Crystal, Space group, Case, Functional, Remark, Result, experiment
Al2ScLaO6, P4/mmm, -, SevenNet-0 (machine-learned potential), -, c44 80.08 GPa, -
HfSi4C5, R3m, at the lattice parameters of TiSi4C5, DFT (PBE), -, theoretical VBM–CBM gap 1.24 eV, -
Pb2SbBr, P3m1, (0001) in-plane biaxial strain of -0.75%, r2SCAN meta-GGA, -, m_e* 0.41 m_e, -
AlIn2AsSb2, P3m1, (0001) in-plane biaxial strain of -0.8%, DFT (PBE), -, "elastic strain energy 1.140 meV per atom; average in-plane normal stress (+ tensile, − compressive) -0.724 GPa", -
Ti3TaSi4, Pmmm, (001) in-plane biaxial strain of +0.8%, DFT-LDA, -, "density of states within about 0.2 eV of the Fermi energy 0.598 states/eV per atom; elastic strain energy 0.924 meV per atom; average in-plane normal stress (+ tensile, − compressive) 1.262 GPa", -
MgO, Fm-3m, "+3% [111] uniaxial strain, lateral dimensions fixed", PBEsol+D3(BJ), -, directionally averaged hole effective mass (harmonic mean) 0.836 m_e; elastic strain energy 9.109 meV per atom; stress along the uniaxial loading direction (positive for tension) 10.34 GPa, -
Y2PCl3, P4/mmm, "(100) plane strained biaxially by +1.5%, remaining dimensions unchanged", MACE-MPA-0 (machine-learned potential), -, "elastic strain energy 5.488 meV per atom; average in-plane normal stress (+ tensile, − compressive) 2.030 GPa", -
WTaS2Se2, P3m1, -, PET-OMAD-S (machine-learned potential), doubtful: it includes the strain energy of another functional's geometry, heat of formation -0.85 eV per atom, -
CoNi2Al6, I4/mmm, -, SevenNet-0 (machine-learned potential), -, lowest Γ-point phonon frequency excluding acoustic modes (imaginary reported as negative) 104.1 1/cm, -
Ni4SiGe3, Pm, +3.6% shear strain between [001] and [010], r2SCAN+rVV10, -, theoretical VBM–CBM gap 0.00 eV, -
MoSeTe, P-6m2, -, B3LYP, -, theoretical minimum vertical band gap 1.347 eV, -
PdFe, Pm-3m, -, DFT (PBEsol), not the ground state, mean atomic volume 13.5 Å^3/atom, -
Zn2MgO3, P3m1, (0001) in-plane biaxial strain of +0.75%, DFT (PBE), -, mean atomic volume 12.4 Å^3/atom, -
TaNbO5, Cmcm, -, DFT (PBE), -, theoretical VBM–CBM gap 1.35 eV, -
Ge2SiC, P-4m2, -1% biaxial strain in the (100) plane, PBEsol+D3(BJ), -, density of states within about 0.2 eV of the Fermi energy 0.057 states/eV per atom, -
SnHfSr2O6, I4/m, -, r2SCAN meta-GGA, doubtful: it includes the strain energy of another functional's geometry, heat of formation -3.15 eV per atom, -
Ga3InTe4, P3m1, (0001) in-plane biaxial strain of -2%, rev-vdW-DF2, doubtful: the gap is so narrow that the bands may be crossed or inverted, theoretical minimum vertical band gap 0.722 eV, -
AgCu3Ni2Sn2, Amm2, -3% biaxial strain in the (010) plane, DFT (PBE), -, unit-cell edge length a 4.259 angstrom; lattice parameter b 6.032 angstrom; unit-cell parameter c 9.182 angstrom; D_calc 9.198 g/cm³; mean nearest-neighbour (NN) spacing 2.603 angstrom; shortest center-to-vertex distance in the Sn coordination polyhedron 2.609 angstrom, -
SiO2, Ima2, "(001) plane strained biaxially by +2%, remaining dimensions unchanged", DFT (PBEsol), -, "elastic strain energy 4.776 meV per atom; average in-plane normal stress (+ tensile, − compressive) 2.494 GPa", -
LaAuCoGe2, I-4m2, -, PET-OMat-S (machine-learned potential), without LO-TO splitting, maximum zone-center phonon frequency (no LO-TO splitting) 214 1/cm, -
Al4As3P, P-43m, -, DFT (PBE), -, mean atomic volume 22.8 Å^3/atom, -
Ta2O5, Pmmn, (100) in-plane biaxial strain of -0.5%, DFT (PBE), -, mean atomic volume 14.1 Å^3/atom, unstrained Ta2O5 (Pmmm): volume = 12.73 Å³/atom (diffraction)
ZnCs3Br5, I4/mcm, -, DFT (PBEsol), doubtful, directionally averaged hole effective mass (harmonic mean) 1.867 m_e, -
marcasite FeS2, Pnnm, -2% biaxial strain in the (001) plane, DFT (PBE), without LO-TO splitting, maximum zone-center phonon frequency (no LO-TO splitting) 480 1/cm, unstrained FeS2 (Pnnm): highest zone-centre phonon = 455 cm⁻¹ (Raman scattering)